DFT results

crystal; symmetry; system; functional; remark; highest Γ-point phonon frequency [cm⁻¹]; experimental value
Zn3HgS2Se2; #8; -; Stillinger-Weber (force field); without LO-TO splitting; 434; -
InAlN2; #156; -; PBE; without LO-TO splitting; 693; -
InF3 (indium fluoride); #167; -; PBEsol; without LO-TO splitting; 582; -
MgScSe2I; #119; at p = 6 GPa; r2SCAN; without LO-TO splitting; 341; -
SiGe; #164; -; PBE; without LO-TO splitting; 467; Si0.5Ge0.5 (diamond-type random alloy, Fd-3m): highest zone-centre phonon 490 cm⁻¹ (film, 300 K, Raman scattering)
CsI (cesium iodide); #225; (001) in-plane biaxial strain of -3%; PBE+D3(BJ); without LO-TO splitting; 81; unstrained CsI (Pm-3m): highest zone-centre phonon 63.7 cm⁻¹ (give or take 1.7)
La2ScFeO6; P4/mmm; -; MACE-MPA-0 (machine-learned potential); without LO-TO splitting; 664; -
hcp Ni; P63/mmc; -; PBEsol; without LO-TO splitting; 305; -
ZnGeN2 (zinc germanium nitride); #160; -; RPBE; without LO-TO splitting; 716; ZnGeN2 (Pna21): highest zone-centre phonon 785.9 cm⁻¹ (single crystal, polarized micro-Raman)
Ga2AlAs3; #44; -; PBE+D3(BJ); without LO-TO splitting; 363; -
InGa3Sb4; #115; -; PET-MAD-S 1.6 (machine-learned potential); without LO-TO splitting; 217; -
SnGeInSb3Te8; Pm; -; PET-OMat-S (machine-learned potential); without LO-TO splitting; 150; -
CrF2; P21/c; -1.2% biaxial strain in the (100) plane; r²SCAN+rVV10; without LO-TO splitting; 522; -
SrGa2 (strontium digallide); #191; [1-100] axis strained uniaxially by -0.8%; PBEsol; without LO-TO splitting; 231; -
Mg4SnSiO8; P3m1; +1% uniaxial strain along [0001]; PBEsol; without LO-TO splitting; 880; -
zinc-blende copper(I) bromide; -; [111] axis strained uniaxially by +2%; PBEsol; without LO-TO splitting; 146; unstrained CuBr (F-43m): highest zone-centre phonon 135 cm⁻¹ (77 K, inelastic neutron scattering)